Task: estimate the optB88-vdW result for the (010) surface of Sr2SbSnP in P21/m (4.4 Å film).
Answer: electron affinity 3.43 eV

Q: What does r²SCAN+D3(BJ) give for the (11-20) surface of Cd4ZnSe5 in R3m (8.5 Å film)?
A: The electron affinity is 4.13 eV.

Task: estimate the SOGGA result for the (001) surface of BiAlO3 in Pcca (14.7 Å film).
Answer: electron affinity 3.53 eV

Q: What does HSE06 give for a (110) slab of tetragonal MgC$_{2}$ (magnesium acetylide) in P4$_{2}$/mnm, no. 136 (11.1 Å slab)?
A: The electron affinity is 3.41 eV.

Task: estimate the PBEsol result for a (010) slab of orthorhombic YTaN$_{2}$O in Pmc2$_{1}$, no. 26 (6.1 Å slab).
Answer: electron affinity 3.81 eV

Q: What does PBEsol give for a (100) slab of monoclinic Cs$_{3}$Rb$_{2}$I$_{5}$ in C2/m, no. 12 (7.6 Å slab)?
A: The electron affinity is 1.94 eV.

Task: estimate the PBEsol+SOC result for a (11-20) slab of rhombohedral LiErS$_{2}$ in R-3m, no. 166 (3.9 Å slab).
Answer: electron affinity 5.10 eV

Q: What does r²SCAN give for a (11-20) slab of rhombohedral AgTlO$_{2}$ in R-3m, no. 166 (5.1 Å slab)?
A: The electron affinity is 4.83 eV.

Q: What does r²SCAN give for a (110) slab of tetragonal HgGeSb$_{2}$ in I-42d, no. 122 (9.0 Å slab)?
A: The electron affinity is 4.55 eV.

Task: estimate the LDA result for a (100) slab of orthorhombic CdHgS$_{2}$ in Pna2$_{1}$, no. 33 (7.2 Å slab).
Answer: electron affinity 4.93 eV

Task: estimate the mBEEF result for a (110) slab of tetragonal SnSe (tin selenide) in I4/mmm, no. 139 (12.1 Å slab).
Answer: electron affinity 4.16 eV
Experimentally, SnSe (orthorhombic (GeS-type, Pnma)) has an electron affinity of 4.03 eV ((100) face, photoemission plus optical absorption).

Task: estimate the HSE06 result for Ge substituting for Sn in a sheet of SnPtO4 (16.7% Ge).
Answer: electron affinity 4.75 eV

Q: What does LDA give for a (100) slab of tetragonal CdZn$_{4}$SSe$_{4}$ in I-4m2, no. 119 (8.0 Å slab)?
A: The electron affinity is 4.14 eV.

Task: estimate the r²SCAN result for a film, in (100) orientation, of CaAl$_{2}$Se$_{4}$ (approximately 7 Å thick, indexed in the unit cell of the ordered structure).
Answer: electron affinity 2.95 eV

Q: What does HSE12s give for a (111) slab of cubic Ca$_{2}$RuH$_{6}$ in Fm-3m, no. 225 (12.3 Å slab)?
A: The electron affinity is 0.84 eV.

Q: What does vdW-DF3-opt2 give for a (110) slab of monoclinic Ca$_{2}$NbN$_{3}$ in C2/c, no. 15 (10.8 Å slab)?
A: The electron affinity is 1.84 eV.

Task: estimate the r²SCAN result for a (110) slab of triclinic K$_{2}$MnHgCl$_{6}$ in P-1, no. 2 (7.2 Å slab) (remark: not the ground state).
Answer: electron affinity 3.77 eV

Task: estimate the LDA result for a 2D sheet of monoclinic PbSnSSe in Pm, no. 6 (1L nanosheet) (remark: doubtful).
Answer: electron affinity 4.30 eV

Task: estimate the HSE03 result for a (11-20) slab of trigonal InAl$_{3}$As$_{2}$Sb$_{2}$ in P3m1, no. 156 (4.2 Å slab).
Answer: electron affinity 3.60 eV

Q: What does r²SCAN+D3(BJ) give for a 2D sheet of monoclinic HfZr$_{2}$TiS$_{8}$ in Pm, no. 6 (thickness of 2 layers)?
A: The electron affinity is 5.63 eV.

Q: What does TASK give for the (100) surface of YAgS2 in C2 (6.6 Å film)?
A: The electron affinity is 2.62 eV.

Q: What does r²SCAN give for a (100) slab of monoclinic Mg$_{2}$Sn$_{2}$GeO$_{8}$ in C2/m, no. 12 (10.0 Å slab)?
A: The electron affinity is 3.39 eV.

Q: What does r²SCAN give for a sheet of Fe2Ga2S5 in P-3m1 (1 layer) (remark: not the ground state)?
A: The electron affinity is 3.93 eV.

Q: What does EV93 give for the (11-20) surface of Hg2Zn2SeTe3 in P3m1 (4.4 Å film)?
A: The electron affinity is 3.10 eV.